Calculated properties

Formula & Symmetry & System & Functional & Remark & ω_max(Γ) [cm-1] & expt. \\
\hline
Pb₃Sn₃S₄Se₂ & No. 156 & +2% [0001] uniaxial strain & N12 & doubtful: the differences between the cells may be largely numerical noise or rounding; without LO-TO splitting & 232 & - \\
In₃Al₂P₅ & No. 160 & - & HSE06 & without LO-TO splitting & 452 & - \\
Cu6InSn & P-6m2 & - & GGA-PBEsol & without LO-TO splitting & 227 & - \\
Sr₂Zn₂Sb₂O & No. 194 & - & PET-OMAD-S (machine-learned potential) & without LO-TO splitting & 493 & - \\
B19 MoIr & Pmma & -2% uniaxial strain along [001] & GGA-PBEsol & without LO-TO splitting & 241 & - \\
CdPb2HgS3Se & Pm & - & MACE-MPA-0 (machine-learned potential) & without LO-TO splitting & 261 & - \\
MgCuO₂ & No. 67 & -3% [010] uniaxial strain & SevenNet-0 (machine-learned potential) & without LO-TO splitting & 555 & - \\
Sc₂Zr₂FeRuCo₂ & No. 107 & - & GGA-PBEsol & without LO-TO splitting & 307 & - \\
orthorhombic AgCNS & No. 58 & biaxial ε∥ = -3%, (001) plane & GGA-PBEsol & without LO-TO splitting & 2141 & unstrained AgCNS (C2/c): highest zone-centre phonon 2150 cm⁻¹ (powder, Raman) \\
BaRh₃B₂ & No. 191 & - & GGA-PBEsol & without LO-TO splitting & 551 & - \\
Sc2ZrN3 & Immm & - & HSE12s & without LO-TO splitting & 574 & - \\
In3AlNSb3 & Amm2 & +4.5% shear strain between [010] and [001] & PET-OMAD-S (machine-learned potential) & without LO-TO splitting & 448 & - \\
hexagonal Y₂O₃ & No. 164 & under +1.8% shear between [0001] and [112̄0] & GGA-PBEsol & without LO-TO splitting & 507 & unstrained Y2O3 (Ia-3): highest zone-centre phonon 592 cm⁻¹ (powder, Raman) \\
NbWRhCu & No. 25 & - & PET-OMat-S (machine-learned potential) & without LO-TO splitting & 235 & - \\
Hg₃Zn₅S₅Se₃ & No. 156 & biaxial ε∥ = -1.2%, (0001) plane & Stillinger-Weber (force field) & without LO-TO splitting & 453 & - \\
B20 RuGe & - & -1% [110] uniaxial strain & GGA-PBEsol & without LO-TO splitting & 304 & - \\
CuGe₂As₃ & No. 9 & constrained to the CuSn₂As₃ lattice & r²SCAN & without LO-TO splitting & 226 & - \\
B₅As₂P₃ & No. 160 & - & GGA-PBEsol & without LO-TO splitting & 796 & - \\
CaAl₂Si₂O₈ & No. 147 & - & rigid-ion Morse (force field) & without LO-TO splitting & 984 & - \\
Hf₃SnO₈ & No. 12 & - & PET-OMat-S (machine-learned potential) & without LO-TO splitting & 756 & - \\
In₆GaP₄As₃ & No. 160 & - & SevenNet-l3i5 (machine-learned potential) & without LO-TO splitting & 335 & - \\
La₂TiNbGe₂ & No. 115 & biaxial ε∥ = -1%, (001) plane & MACE-MPA-0 (machine-learned potential) & without LO-TO splitting & 202 & - \\
monoclinic As₂Se₃ & No. 14 & uniaxially strained by -3% along [001], zero transverse strain & r2SCAN+D3(BJ) & without LO-TO splitting & 286 & - \\
ZnV₂Ga₄ & No. 139 & - & PET-OMAD-S (machine-learned potential) & without LO-TO splitting & 301 & - \\
Rb₂SrIn & No. 123 & - & GGA-PBEsol & without LO-TO splitting & 78 & - \\
Hg2SnSiSb4 & I-4 & - & r²SCAN & without LO-TO splitting & 314 & - \\
Pb₉Te₂Se & No. 12 & - & GGA-PBEsol & doubtful: it relaxed to a cell whose proportions differ from the given one's by over 8%; without LO-TO splitting & 130 & - \\
Ba₂CN₂I₂ & No. 12 & - & GGA-PBEsol & without LO-TO splitting & 2004 & - \\
AgMgSbO4 & I-4 & - & GGA-PBEsol & without LO-TO splitting & 732 & - \\
MoCo₄Al₃ & No. 123 & - & HSE06 & without LO-TO splitting & 361 & - \\
Ti₃Ag₂Ga & No. 123 & - & GGA-PBEsol & without LO-TO splitting & 261 & - \\
CO₂ & No. 136 & at 6 GPa & HSE06+D3 & without LO-TO splitting & 2447 & CO2 (alpha-CO2 (cubic), Pa-3): highest zone-centre phonon 2344 cm⁻¹ (film, 65 K, infrared transmission spectroscopy) \\